Calculated properties

When Ti2Re in I4/mmm is calculated with GGA-PBEsol, the incompressibility is 168 GPa.

When CaGe(BO3)2 in R-3 is calculated with r²SCAN, the incompressibility is 143 GPa.

We ran r²SCAN on Li4InF7 in P-1 and found that its incompressibility is 30 GPa.

We ran r2SCAN+rVV10 on Ba3Si6O12N2 in P-3 and found that its incompressibility is 82 GPa.

When Er2Zn(SeO4)2(TeO3)2 in P-1 is calculated with r2SCAN+U, the incompressibility is 44 GPa.

When BaNb4O6 in P4/mmm is calculated with r²SCAN, the incompressibility is 203 GPa.

When Ni3ZnB2 in C2/m is calculated with r²SCAN, the incompressibility is 216 GPa.

When Sr(OH)Cl in P63mc is calculated with r²SCAN, the incompressibility is 40 GPa.

When Mn2Sn in P63/mmc is calculated with r²SCAN, the incompressibility is 69 GPa.

When calcite-type ScBO3 in R-3c is calculated with r2SCAN+rVV10, the incompressibility is 181 GPa. When it is measured, the bulk modulus is 166 GPa (synchrotron powder XRD in a diamond anvil cell at room temperature).

When Pt5Ga2Al in Pbam is calculated with r²SCAN, the incompressibility is 209 GPa.

We ran r²SCAN on SrCaMnO4 in I4mm and found that its incompressibility is 148 GPa.

We ran r²SCAN on MnPt2 in I41/amd and found that its incompressibility is 206 GPa.

We ran r²SCAN on TaFePd6 in P4/mmm and found that its incompressibility is 200 GPa.

We ran r²SCAN on fct CoPt and found that its incompressibility is 230 GPa.

We ran r2SCAN+rVV10 on As2TeSe2 in P21/c and found that its incompressibility is 21 GPa.

We ran r2SCAN+U+rVV10 on Li2SnV3O8 in Cc and found that its incompressibility is 153 GPa.

When TaNiPt2 in Pmmn is calculated with r²SCAN, the incompressibility is 271 GPa.

When ordered Hg0.8Cd0.2Te in P3m1 is calculated with r2SCAN+rVV10, the incompressibility is 43 GPa.

We ran r2SCAN+rVV10 on Heusler ScPd2Sn in Fm-3m and found that its incompressibility is 143 GPa.

When ordered Cd0.5Zn0.5Te0.5S0.5 in R3m is calculated with r2SCAN+rVV10, the incompressibility is 57 GPa.

We ran r²SCAN on Hf2Zn in I4/mmm and found that its incompressibility is 118 GPa.

We ran r²SCAN on CoNi in R-3m and found that its incompressibility is 224 GPa.

We ran r²SCAN on Y2TeSe in R3m and found that its incompressibility is 74 GPa.